First-principles data

beryllium metaphosphate in I4̄2d by DD-RSH-CAM → calculated band gap Eg 11.5 eV
copper(II) oxide in C2/c by r²SCANh → calculated band gap Eg 2.4 eV
CdBr₃Cl₂ in P1̄ by DFT-HSE06 → calculated band gap Eg 2.6 eV
BPO4 in C2221 by GW (G0W0@r²SCAN) → calculated band gap Eg 10.7 eV
Th₃As₄ in I4̄3d by r²SCAN+rVV10 → calculated band gap Eg 0.5 eV [measured: band gap = 0.43 eV (experimental value quoted from the Gmelin handbook)]
Ta(CN2)N in C2/m by r²SCAN+rVV10 → calculated band gap Eg 1.7 eV
V₂SnO₆ in P321 by DFT-r2SCAN → calculated band gap Eg 0.2 eV
Pd₅Te₄ in I4/m by r²SCAN+rVV10 → calculated band gap Eg 0.0 eV
Al₂BeGeO₆ in Pna2₁, nonmagnetic calculation by DFT-HSE06 → calculated band gap Eg 6.5 eV
NiTe₃O₈ in Ia3̄ by HSE06+D3 → calculated band gap Eg 2.0 eV
La2CoSn4 in Amm2 by DFT-r2SCAN → calculated band gap Eg 0.0 eV
CaLi₃TeI₃ in Pm by DFT-HSE06 → calculated band gap Eg 4.3 eV
GaFe₂Y₂Ge₂Si in Amm2 by DFT-r2SCAN → calculated band gap Eg 0.0 eV
OsFeMn₂O₆ in R3 by r²SCAN+U → calculated band gap Eg 1.2 eV
MgSnSb2 in I-42d by DFT-HSE06 → calculated band gap Eg 1.0 eV
GaCu₅O₃S in P2₁/c by r²SCAN+rVV10 → calculated band gap Eg 0.5 eV
Be5BO5N in P3m1 by DFT-HSE06 → calculated band gap Eg 8.6 eV
TcMgB₄ in Cmmm by DFT-HSE06 → calculated band gap Eg 0.0 eV
Co3Rh2Pd in R32 by DFT-r2SCAN → calculated band gap Eg 0.0 eV
perovskite calcium metaplumbate by DD-r²SCANH with spin-orbit coupling → calculated band gap Eg 2.2 eV
full-Heusler InFeCo₂ by DFT-r2SCAN → calculated band gap Eg 0.0 eV
Mn₃BeCaO₈ in R3̄m by DFT-HSE06 → calculated band gap Eg 3.1 eV
Sc2GaTiO6 in R-3 by r²SCAN+U → calculated band gap Eg 3.3 eV
ordered AgGa₀.₅Al₀.₅O₂ in R3̄m by DFT-r2SCAN → calculated band gap Eg 1.0 eV